DFT results

- CaPd3 in Pm-3m: GGA-PBE formation energy per atom -0.50 eV per atom
- PdSnF8 in C2: rev-vdW-DF2 formation energy per atom -1.82 eV per atom
- defect chalcopyrite HgAl2Se4: vdW-DF-cx formation energy per atom -0.67 eV per atom
- BaLuPt2 in Pmmn: r2SCAN meta-GGA formation energy per atom -1.05 eV per atom
- RhTaO4 in I41md: r2SCAN meta-GGA formation energy per atom -2.18 eV per atom
- LaGa2 in I41/amd: r2SCAN meta-GGA formation energy per atom -0.80 eV per atom [lab value: LaGa2 (P6/mmm): formation enthalpy = -207.6 kJ/mol (298 K, direct synthesis calorimetry)]
- Sr3NiCu2 in C2/m: r2SCAN meta-GGA formation energy per atom -0.05 eV per atom
- Ga3AsTe2 in P63/mcm: r2SCAN meta-GGA formation energy per atom -0.28 eV per atom
- LiAs4O6I in P6/mmm: r²SCAN+rVV10 formation energy per atom -1.26 eV per atom
- Rb2Zn3O4 in Iba2: r²SCAN+rVV10 formation energy per atom -1.60 eV per atom
- TiPdGe in F-43m: r2SCAN meta-GGA formation energy per atom -0.67 eV per atom
- GdAl4 in Imma: r2SCAN meta-GGA formation energy per atom -0.35 eV per atom
- Na3YCl6 (sodium yttrium chloride) in R-3: r²SCAN+rVV10 formation energy per atom -2.36 eV per atom
- pre-perovskite PbTiO3 in I4/m: r2SCAN meta-GGA formation energy per atom -2.54 eV per atom [lab value: PbTiO3 (P4mm): formation enthalpy = -1194 kJ/mol (298 K, Kubaschewski's thermochemical tables)]
- 12R-lead(II) iodide in R-3m: r²SCAN+rVV10 formation energy per atom -0.73 eV per atom [lab value: PbI2 (trigonal, P-3m1): formation enthalpy = -175.5 kJ/mol, or -0.6063 eV/atom (298 K)]
- FrSbO3 in P-31c: HSE06+D3 formation energy per atom -1.60 eV per atom
- CuGeI3 in P3m1: r²SCAN+rVV10 formation energy per atom -0.23 eV per atom
- LiZnTa4O12 in Cmmm: r2SCAN meta-GGA formation energy per atom -2.74 eV per atom
- HfSnO4 in Pnc2: r2SCAN meta-GGA formation energy per atom -2.80 eV per atom
- SrCuSi in P63/mmc: r2SCAN meta-GGA formation energy per atom -0.39 eV per atom
- B2 ScPt in Pm-3m: GGA-PBE formation energy per atom -1.22 eV per atom [lab value: formation enthalpy = -209.6 kJ/mol, or -1.086 eV/atom]
- ScS in P63/mmc: r2SCAN meta-GGA formation energy per atom -2.06 eV per atom [lab value: ScS (Fm-3m): formation enthalpy = -413 kJ/mol (powder, 298 K, mass-loss Knudsen effusion)]
- RbNaZrF6 in P3m1: GGA-PBEsol formation energy per atom -3.33 eV per atom
- BaPd2Si in Pmmn: r2SCAN meta-GGA formation energy per atom -0.75 eV per atom